PBEsol run on SrZrO3 (space group Pnma), (001) surface, 8.6 Å film finished: electron affinity = 2.28 eV
PBEsol run on B2 NiAl (space group Pm-3m) finished: density of states within about 0.4 eV of the Fermi level = 0.410 states/eV per atom
r2SCAN run on GdPd2P2 (space group I4/mmm) finished: density of states within about 0.4 eV of the Fermi level = 0.285 states/eV per atom, spin polarisation near the Fermi level = -3.78 %, largest spin moment on one atom = 7.034 μB
LDA run on ordered Ge0.5Si2.5N4 (space group I-4), neutral Si monovacancy (V_Si) (site 1 of 2), pure-element reservoirs, 28-atom supercell (remark: doubtful: it includes the strain energy of another functional's geometry) finished: formation energy = 11.31 eV
PBE run on B27 iron monoboride, (0 0 1) slab, 6.0 Å thick finished: net magnetic moment = 0.92 μB/atom
PET-MAD-S 1.6 (machine-learned potential) run on Ag5PS4Cl2 (space group Amm2) finished: volume = 21.5 Å³/atom; vs measured: volume = 21.53 Å³/atom (diffraction)
PBE run on hafnium(IV) selenide (HfSe2) (space group P21/c), (0 0 1) slab, 6.6 Å thick finished: surface energy = 0.25 J/m2
LDA run on Ni3Sn4 (space group C2/m), (0 0 1) slab, 14.9 Å thick finished: work function = 4.59 eV